YNi2B2C (I4/mmm) / PBEsol / bulk modulus K 199 GPa; vs observed: bulk modulus = 200 GPa (298 K, compression under pressure)
RuCuNb2 (P4/mmm) / PET-OMAD-S (machine-learned potential) / bulk modulus K 183 GPa
Zr2HfCN2 (I4/mmm) / MACE-MPA-0 (machine-learned potential) / bulk modulus K 266 GPa
Heusler HfPd2Al (Fm-3m) / PBEsol / bulk modulus K 174 GPa
Zr3TaC4 (Pm-3m) / PBEsol / bulk modulus K 262 GPa
RuPd3 (Pm-3m) / PBEsol / bulk modulus K 238 GPa
ordered AlAs0.25P0.75 (P-43m) / PET-OMat-S+D3(BJ) (machine-learned potential) / bulk modulus K 84 GPa
ordered In0.75Ga0.25Sb (P-43m) / PBEsol / bulk modulus K 45 GPa
Y3PbS4 (Pm-3m) / LDA / bulk modulus K 95 GPa
Ta3MoC2 (P3m1) / PBEsol / bulk modulus K 274 GPa
Cd3SnS4 (P4/mmm) / PBEsol / bulk modulus K 76 GPa
Cs4IBr3 (Im-3m) / PBEsol / bulk modulus K 15 GPa
Al2NbRu3 (P4/mmm) / PBEsol / bulk modulus K 230 GPa
D022 TiAl3 (I4/mmm), at 1.5 GPa / PBEsol / bulk modulus K 118 GPa; vs observed: TiAl3 (I4/mmm) at ambient pressure: bulk modulus = 97 GPa (ultrasonic pulse echo)
Cu3Rh (Pm-3m) / PET-OMAD-S (machine-learned potential) / bulk modulus K 180 GPa
c-BAs, pressurized to 3 GPa / PBE / bulk modulus K 144 GPa; vs observed: BAs (cubic, F-43m) at ambient pressure: bulk modulus = 142 GPa (single crystal)